Computed values

## Co$_{5}$Ni$_{2}$SiGe$_{3}$ [P$\bar{6}$m2]
GGA-PBEsol results
volume: 11.6 Å³/atom

## rock-salt ScS [Fm-3m]
GGA-PBEsol results
volume: 17.0 Å³/atom
experiment: volume = 17.23 Å³/atom (diffraction)